Calculated properties

Ce2BiO2 (I4/mmm) / DFT (PBEsol) (remark: without LO-TO splitting) / highest-frequency Γ mode without LO–TO splitting 421 cm-1
OsAsSb (Pmn21) / DFT (PBEsol) (remark: without LO-TO splitting) / highest-frequency Γ mode without LO–TO splitting 289 cm-1
TiMo2 (Fmmm) / PET-OMAD-S (machine-learned potential) (remark: without LO-TO splitting) / highest-frequency Γ mode without LO–TO splitting 228 cm-1
In4NAs2Sb (I-4) / BEEF-vdW (remark: without LO-TO splitting) / highest-frequency Γ mode without LO–TO splitting 417 cm-1
In2O3 (C2/m), uniaxially strained by -3% along [100] / PET-OMAD-S (machine-learned potential) (remark: without LO-TO splitting) / highest-frequency Γ mode without LO–TO splitting 665 cm-1; vs expt.: unstrained In2O3 (cubic bixbyite, Ia-3): highest zone-centre phonon 636.2 cm⁻¹ (single crystal, 10 K, Raman spectroscopy)
β-Mg2Si / PBEsol+D3(BJ) (remark: without LO-TO splitting) / highest-frequency Γ mode without LO–TO splitting 304 cm-1; vs expt.: highest zone-centre phonon 266.9 cm⁻¹ (300 K, infrared-active TO mode)
Y2AgGa (Amm2) / DFT (PBEsol) (remark: without LO-TO splitting) / highest-frequency Γ mode without LO–TO splitting 187 cm-1
SnPb3Se3Te (R3m) / DFT (LDA) (remark: without LO-TO splitting) / highest-frequency Γ mode without LO–TO splitting 155 cm-1
BC8 Si, at p = 4 GPa / DFT (PBEsol) (remark: without LO-TO splitting) / highest-frequency Γ mode without LO–TO splitting 496 cm-1; vs expt.: Si (Fd-3m) at ambient pressure: highest zone-centre phonon 520 cm⁻¹ (Raman scattering)
Co3Ni (Pm-3m), at 1.5 GPa / PET-OMat-S (machine-learned potential) (remark: without LO-TO splitting) / highest-frequency Γ mode without LO–TO splitting 257 cm-1
Ta3Ni (Pm-3n) / SevenNet-l3i5 (machine-learned potential) (remark: without LO-TO splitting) / highest-frequency Γ mode without LO–TO splitting 213 cm-1
CuSnF6 (P-1), uniaxially strained by -1.5% along [010] / DFT (r2SCAN) (remark: without LO-TO splitting) / highest-frequency Γ mode without LO–TO splitting 611 cm-1
Nb5Ru (P4/mmm), uniaxially strained by -0.8% along [100] / PET-OMat-S (machine-learned potential) (remark: without LO-TO splitting) / highest-frequency Γ mode without LO–TO splitting 239 cm-1
Cd2Si2BiAs3 (C2) / PET-MAD-S 1.6 (machine-learned potential) (remark: without LO-TO splitting) / highest-frequency Γ mode without LO–TO splitting 361 cm-1
AgAl3Sb2Te2 (P-4m2) / DFT (r2SCAN) (remark: without LO-TO splitting) / highest-frequency Γ mode without LO–TO splitting 345 cm-1
CdGaAlSSe3 (P1), +1% biaxial strain in the (001) plane / hybrid DFT (HSE06) (remark: without LO-TO splitting) / highest-frequency Γ mode without LO–TO splitting 415 cm-1